First-principles data

| Compound | Symmetry | Case | Theory | Atomic volume [Å^3/atom] | experimental value |
|---|---|---|---|---|---|
| orthorhombic Zn6Au2CuNb3 | Cmmm, No. 65 | - | MACE-MPA-0 (machine-learned potential) | 15.6 | - |
| orthorhombic Ga5InPAs5 | Pmm2, No. 25 | - | LDA | 22.6 | - |
| Nb3B2 | P4/mbm | - | HSE06 | 12.5 | - |
| orthorhombic Pt2Nb | Immm, No. 71 | uniaxial [010] strain of +3% | HSE06 | 15.8 | unstrained Pt2Nb (Immm): volume = 15.60 Å³/atom (diffraction) |
| tetragonal CdMgGe2P4 | I-4, No. 82 | - | r²SCAN | 22.2 | - |
| hexagonal AlAuLa | P-62m, No. 189 | - | PBEsol | 22.5 | - |
| tetragonal TaSrNO2 | P4mm, No. 99 | - | MS0 | 13.7 | - |
| tetragonal Zn2BeMnO4 | I-42m, No. 121 | uniaxial [110] strain of -2.4% | HSE06 | 10.6 | - |
| tetragonal CuTi5 | P4/mmm, No. 123 | - | r²SCAN | 16.3 | - |
| rhombohedral Ge2Sn2S3Se | R3m, No. 160 | - | MS-PBEl | 23.5 | - |
| monoclinic Cu2FeCa3O6 | C2/m, No. 12 | - | HSE06 | 11.9 | - |
| cubic GaCuRhTi | F-43m, No. 216 | -2.4% (111) biaxial strain | rMS-RPBEl | 13.6 | - |